PBEsol run on LiMoPO (Pmma), ε_biax = -1.2% in the (100) plane finished: mean density of states in a window of roughly ±0.2 eV centred on E_F = 0.627 states/eV per atom, strain energy per atom = 2.526 meV per atom, mean in-plane stress (negative in compression) = -2.263 GPa
PBEsol run on PdNi3 (I4/mmm) finished: magnetization M = 0.60 μB/atom [measured: Ni0.75Pd0.25 (alloy, Fm-3m): saturation moment per atom 0.59 μB]
r2SCAN run on Mg2HgZnS4 (Cm) finished: volume per atom = 22.6 A^3/atom
PBEsol run on BeMn2Se2Te (P3m1) (remark: not the ground state) finished: enthalpy of formation = -0.24 eV atom⁻¹
r2SCAN+rVV10 run on C6H4S4 (P21/c) finished: harmonic mean of the directional hole effective masses = 2.047 m₀
PBEsol run on Fe3Ir2Ni5 (P3m1) finished: magnetization M = 0.92 μB/atom
HSE06 run on SnGeSc4S8 (R3m) finished: calculated bandgap = 1.56 eV
PBEsol run on CoNi2Cu2 (Imm2) finished: mean density of states in a window of roughly ±0.2 eV centred on E_F = 0.922 states/eV per atom, spin polarisation near the Fermi level = -59.33 %, maximum atom-resolved spin moment = 1.655 μB
LDA run on Y2PN2 (I4/mmm) finished: volume per atom = 16.1 A^3/atom
r2SCAN run on AgAu5Ga2Bi2 (P3m1) (remark: doubtful: it includes the strain energy of another functional's geometry) finished: enthalpy of formation = 0.03 eV atom⁻¹
SevenNet-0 (machine-learned potential) run on Sr6CTeCl6 (P4/mmm) finished: Voigt–Reuss–Hill shear modulus = 17.96 GPa, Young's modulus (Voigt–Reuss–Hill average) = 46.46 GPa, stiffness matrix element C11 = 83.48 GPa, stiffness matrix element C12 = 12.82 GPa, stiffness matrix element C13 = 13.96 GPa, stiffness matrix element C33 = 88.99 GPa
GW (G0W0@r2SCAN) run on orthorhombic Bi2Se3, ε_biax = +1.5% in the (001) plane (remark: doubtful: the step to a band edge, which was taken from another method's bands, may not hold here) finished: calculated direct gap E_g,dir = 1.421 eV [measured: unstrained Bi2Se3 (tetradymite, R-3m): band gap 0.27 eV (298 K)]